Computed values

Formula & Space group & System & Functional & Calculated electronic band gap [eV] & experimental value \\
\hline
hexagonal Ru2Mo3N5 & P-6m2, No. 187 & - & r2SCAN & 0.00 & - \\
B2CTe & I-42d & - & HSE06 & 0.93 & - \\
rhombohedral Hg7S2Se2Te3 & R3m, No. 160 & - & HSE06 & 0.00 & - \\
rhombohedral Hg5Se2Te3 & R3m, No. 160 & - & SCAN0 & 0.00 & - \\
monoclinic HgZnCdSe3 & Cc, No. 9 & - & LDA & 0.00 & - \\
3R-silver indium oxide & - & -1.2% [1-100] uniaxial strain & GLLB-SC & 1.33 & unstrained AgInO2 (3-layer polytype, R-3m): band gap 2.05 eV (powder, diffuse reflectance) \\
rhombohedral KRhSe2 & R-3m, No. 166 & - & evGW0@r2SCAN & 1.53 & - \\
triclinic ZnGa2SeSTe2 & P1, No. 1 & -2% (100) biaxial strain & DD-PBE0 & 2.05 & - \\
BiTeI & P3m1 & - & r2SCAN+D3(BJ) & 1.49 & band gap 0.36 eV (trigonal polar layered, optical spectroscopy) \\
rhombohedral Ba2LaTaO6 & R-3, No. 148 & - & HSE06 & 5.19 & - \\
orthorhombic Al2Sn2Se3S & Fmm2, No. 42 & -3% [010] uniaxial strain & HSE06 & 0.00 & - \\
C5Bi4 & R3c & - & HSE06+D3(BJ) & 0.00 & - \\